GLLB-SC gives lithium nitrate (LiNO3) (R32, No. 155) a calculated bandgap energy of 5.38 eV.

In experiments on BaAg2S2 (P-3m1), the volume is 23.97 Å³/atom (diffraction). DFT (r2SCAN) predicts that BaAg2S2 (P-3m1, No. 164) has an average volume per atom of 24.1 Å³ per atom.

BLYP+SOC gives VZrS3Te (P3m1, No. 156) a calculated bandgap energy of 0.00 eV.

DFT (r2SCAN) gives Hg4CdSe2Te3 (Imm2, No. 44) (+0.5% biaxial strain in the (010) plane) an average volume per atom of 33.1 Å³ per atom.